Calculated properties

Ca/Ta co-doped zinc-blende AlN (25% Ca and 12.5% Ta, as fractions of cation sites) (stress-free, one quasi-random Al30Ca12Ta6N48 cell) was studied in LDA (remark: not checked against measurements), where its unit-cell parameter a equals 4.577 Å.
zinc blende ZnO doped with 50% Ca on the cation sites (stress-free, one quasi-random Zn24Ca24O48 cell) was studied in LDA (remark: not checked against measurements), where its unit-cell parameter a equals 4.778 Å.
OsMo2B2 in Pnnm (axes c < a < b) was studied in r²SCAN, where its a-axis lattice constant equals 7.538 Å, its b equals 9.604 Å and its c equals 3.065 Å.
the polar o-phase of ZrO2 (Pca2₁) ((111) film at -1% biaxial strain) was studied in r²SCAN (remark: not checked against measurements), where its unit-cell parameter a equals 5.262 Å, its lattice parameter b equals 5.053 Å and its lattice parameter c equals 5.081 Å.
Within PBEsol, polar orthorhombic (Pca21) Hf0.5Zr0.5O2 with Sn on 6.25% of the cation sites ((001) film at -2% biaxial strain, one quasi-random Hf15Zr15Sn2O64 cell) (remark: not checked against measurements) is found to have a unit-cell parameter a of 5.143 Å, a lattice parameter b of 4.932 Å and a lattice parameter c of 5.127 Å.
Within LDA, layered hexagonal (held flat) AlN with Sc on 41.7% of the cation sites (stress-free, one quasi-random Al28Sc20N48 cell) is found to have a unit-cell parameter a of 3.442 Å and a lattice parameter c of 4.253 Å.
Within LDA, Ca-doped SrTiO3 perovskite (4 Ca replacing Sr per 8 f.u.) (one quasi-random cell, (110) film at +2% biaxial strain, space group P1, pseudocubic axes a ≤ b) (remark: not checked against measurements; for one orientation of the dopants) is found to have a cell parameter a of 3.808 Å, a b of 3.867 Å, a c of 3.899 Å and a V/Z of 57.39 Å3.
Pca2₁ ZrO2 with 9.38% Ba on cation sites, compensated by vacancies on 4.69% of O sites (stress-free, one quasi-random Zr29Ba3O61 cell) was studied in HSE06 (remark: not checked against measurements; the polar phase is strongly distorted), where its unit-cell parameter a equals 5.297 Å, its lattice parameter b equals 5.126 Å and its lattice parameter c equals 5.182 Å.
Within r²SCAN, layered hexagonal Al0.67Sc0.33N alloyed with Lu (8.33% of the cation sublattice), flat layers imposed (stress-free, one quasi-random Al28Sc16Lu4N48 cell) (remark: not checked against measurements) is found to have a unit-cell parameter a of 3.483 Å and a lattice parameter c of 4.360 Å.
a rutile TiO2 supercell (8 formula units) containing 1 oxygen vacancy and 2 Ga substituting for Ti (lowest arrangement found, (110) film at +2% biaxial strain, space group P1, the ideal rutile cell's axes a ≤ b) was studied in PBEsol (remark: not checked against measurements; for one orientation of the dopants), where its cell parameter a equals 4.603 Å, its b equals 4.611 Å, its c equals 3.028 Å, its V/Z equals 32.13 Å3 and its max. cell-angle deviation from 90° equals 0.2 degrees.
Within HSE06, zinc- and tin-codoped wurtzite GaN, with 8.33% and 8.33% of cation sites occupied, respectively (stress-free, one quasi-random Ga40Zn4Sn4N48 cell) (remark: not checked against measurements) is found to have a unit-cell parameter a of 3.219 Å and a lattice parameter c of 5.222 Å.
zinc blende Al0.67Sc0.33N doped with 4.17% Lu on the cation sites (stress-free, one quasi-random Al30Sc16Lu2N48 cell) was studied in r2SCAN+rVV10 (remark: not checked against measurements), where its unit-cell parameter a equals 4.561 Å.
Within PBEsol, perovskite BaTiO3 with 2 interstitial H and 1 Ba vacancy in 8 formula units (lowest arrangement found, stress-free, space group P1, pseudocubic axes a ≤ b ≤ c) (remark: not checked against measurements) is found to have a cell parameter a of 3.942 Å, a b of 4.009 Å, a c of 4.027 Å, a V/Z of 63.64 Å3, a mean octahedron–anion–octahedron bond angle of 171.4 degrees and a max. cell-angle deviation from 90° of 0.2 degrees.
rutile TiO2 with 1 Sc for Ti and 1 interstitial H in 16 formula units (lowest arrangement found, stress-free, space group P1, the ideal rutile cell's axes a ≤ b) was studied in r2SCAN+rVV10 (remark: not checked against measurements; the rutile cell can't hold a distortion that may lower it), where its cell parameter a equals 4.570 Å, its b equals 4.643 Å, its c equals 2.970 Å, its V/Z equals 31.50 Å3 and its max. cell-angle deviation from 90° equals 0.6 degrees.
Measurements on ZrPtSi (Pnma) find a = 6.597, b = 3.902, c = 7.54 Å (powder XRD, on the paper's own axes). Within r²SCAN, ZrPtSi in Pnma (axes b < a < c) is found to have an a-axis lattice constant of 6.628 Å, a b of 3.913 Å and a c of 7.566 Å.
Within LDA, the 8-formula-unit anatase TiO2 cell containing 2 Al_Ti and 1 oxygen vacancy (V_O) (lowest arrangement found, (101) film at -2% biaxial strain, space group P1, the ideal anatase cell's axes) (remark: not checked against measurements; the anatase cell is partly reconstructed; functionals give different space groups; for one orientation of the dopants) is found to have a cell parameter a of 3.396 Å, a b of 3.506 Å, a c of 10.367 Å, a V/Z of 30.01 Å3 and a max. cell-angle deviation from 90° of 13.2 degrees.
polar orthorhombic (Pca21) HfO2 with Gd on 12.5% of the cation sites and compensating vacancies on 3.12% of the O sites ((001) film at +2% biaxial strain, one quasi-random Hf28Gd4O62 cell) was studied in PBEsol (remark: not checked against measurements), where its unit-cell parameter a equals 5.355 Å, its lattice parameter b equals 5.165 Å and its lattice parameter c equals 5.055 Å.
defective SrTiO3 in the perovskite structure with 1 O vacancy and 2 Ti-site Y per 4 f.u. (lowest arrangement found, stress-free, space group Pm, pseudocubic axes a ≤ b ≤ c) was studied in r2SCAN+rVV10 (remark: not checked against measurements), where its cell parameter a equals 4.052 Å, its b equals 4.064 Å, its c equals 4.217 Å, its V/Z equals 69.44 Å3, its mean octahedron–anion–octahedron bond angle equals 154.0 degrees and its max. cell-angle deviation from 90° equals 0.2 degrees.
Within PBEsol, rock salt AlN with Y on 33.3% of the cation sites (stress-free, one quasi-random Al32Y16N48 cell) (remark: not checked against measurements) is found to have a unit-cell parameter a of 4.423 Å.
the 8-formula-unit anatase TiO2 cell containing 1 Pb_Ti and 1 oxygen vacancy (V_O) (lowest arrangement found, stress-free, space group Cm, the ideal anatase cell's axes a ≤ b) was studied in r2SCAN+rVV10 (remark: not checked against measurements; the anatase cell is partly reconstructed), where its cell parameter a equals 3.625 Å, its b equals 3.829 Å, its c equals 10.580 Å, its V/Z equals 36.33 Å3 and its max. cell-angle deviation from 90° equals 8.2 degrees.
layered hexagonal (held flat) AlN with Ca on 25% of the cation sites and Zr on 25% of the cation sites (stress-free, one quasi-random Al24Ca12Zr12N48 cell) was studied in r2SCAN+rVV10 (remark: not checked against measurements), where its unit-cell parameter a equals 3.582 Å and its lattice parameter c equals 4.521 Å.
Within PBEsol, layered hexagonal phase of AlN containing beryllium at 16.7% and hafnium at 16.7% of the cation sites, constrained to stay flat (stress-free, one quasi-random Al32Be8Hf8N48 cell) (remark: not checked against measurements) is found to have a unit-cell parameter a of 3.316 Å and a lattice parameter c of 4.303 Å.
Within RPBE, In2PdLi in Fm-3m is found to have an a-axis lattice constant of 6.7217 Å.
polar orthorhombic (Pca21) Hf0.25Zr0.75O2 with Y on 12.5% of the cation sites and compensating vacancies on 3.12% of the O sites (stress-free, one quasi-random Zr21Hf7Y4O62 cell) was studied in HSE06 (remark: not checked against measurements; a more distorted form of the stress-free polar phase is lower), where its unit-cell parameter a equals 5.258 Å, its lattice parameter b equals 5.106 Å and its lattice parameter c equals 5.129 Å.